Simulation summary

[DFT (r2SCAN)] FeSeO₃F in P2₁/c: largest on-site spin moment = 4.160 μB
[DFT (PBE)] MnGe3SSe3 in R3m: largest on-site spin moment = 4.237 μB
[DFT (PBEsol)] MnCd₂Te₃ in Cm, +1% uniaxial deformation along [010]: largest on-site spin moment = 4.019 μB, E(ε) − E(0) = 0.361 meV atom⁻¹, uniaxial stress (tension positive) = 0.394 GPa
[DFT (PBE)] Cr₆LuSi₆ in P6/mmm: largest on-site spin moment = 0.000 μB
[DFT (PBE)] VMn₃Li₂O₈ in C2/m: largest on-site spin moment = 3.052 μB
[DFT (PBE)] Cd₄Mn₂Sc₅ in Pbam: largest on-site spin moment = 2.990 μB
[DFT (r2SCAN)] Ca3Ru2NiO9 in Cmcm: largest on-site spin moment = 1.740 μB
[PBE+U] Au₃EuBe₇ in R3̄c: largest on-site spin moment = 6.700 μB
[PBE+U] FeAgMgF₆ in P321: largest on-site spin moment = 4.430 μB
[AM05] ZnMnCdS₃ in Imm2 (remark: not the ground state): largest on-site spin moment = 4.046 μB
[PBE+U] AgGd₂C₁₀ in Cmmm: largest on-site spin moment = 6.880 μB
[LDA (VWN)] Ga₄Eu in I4/mmm, +1.5% isotropic strain within the (001) plane: largest on-site spin moment = 6.742 μB
[DFT (PBE)] Ni₄Zr₂Sc₂Si₇ in I4/mmm: largest on-site spin moment = 0.000 μB
[PBE+U] Co₆Fe₆EuB₆ in R3̄m: largest on-site spin moment = 6.670 μB
[DFT (r2SCAN)] PdRuGe in P4/nmm (remark: doubtful): largest on-site spin moment = 1.205 μB
[DFT (r2SCAN)] Na₃SbNi₂O₆ in C2/m: largest on-site spin moment = 1.660 μB
[PBE+U] Fe₂LiNaO₄ in Imma: largest on-site spin moment = 4.280 μB
[PBE+U] CuGd₂RbS₄ in Cmcm: largest on-site spin moment = 6.860 μB
[PBE+D3(BJ)] VBiS₄ in P2/m, +2% isotropic strain within the (100) plane (remark: doubtful): largest on-site spin moment = 0.312 μB
[PBE+U] Ba2LaCr3O9 in C2: largest on-site spin moment = 2.830 μB
[DFT (PBEsol)] VHfO₄ in P4̄m2: largest on-site spin moment = 1.037 μB
[DFT (r2SCAN)] NiCuLiF₄ in Imma: largest on-site spin moment = 1.750 μB
[PBE+U] AlGdB₄ in Cmmm: largest on-site spin moment = 6.870 μB
[DFT (PBE)] NbNi9Al2 in P4/mmm: largest on-site spin moment = 0.050 μB
[DFT (PBE)] Ni₅Ca₄As₅ in Cmcm: largest on-site spin moment = 0.010 μB
[hybrid DFT (HSE06)] MnCsAs in P4/nmm: largest on-site spin moment = 4.098 μB
[DFT (PBEsol)] o-MnLiO₂, +1.5% isotropic strain within the (010) plane: largest on-site spin moment = 3.390 μB, E(ε) − E(0) = 3.164 meV atom⁻¹, average in-plane stress (tensile positive) = 3.947 GPa [experimental value: unstrained MnLiO2 (Pmmn): ordered moment = 3.69 μB (for Mn, 11 K, neutron powder diffraction)]
[revPBE] Cr₂LiNaF₈ in Immm, +2.4% isotropic strain within the (100) plane: largest on-site spin moment = 2.773 μB
[DFT (r2SCAN)] Cs3Cu2FeF9 in P4/mmm: largest on-site spin moment = 4.210 μB
[DFT (PBE)] NbRuSr₂O₆ in P4/mcc: largest on-site spin moment = 0.464 μB
[DFT (r2SCAN)] AlCo₂VO₆ in R3: largest on-site spin moment = 2.461 μB
[WC] FeBi₂LaO₆ in R3, at p = 20 GPa: largest on-site spin moment = 3.630 μB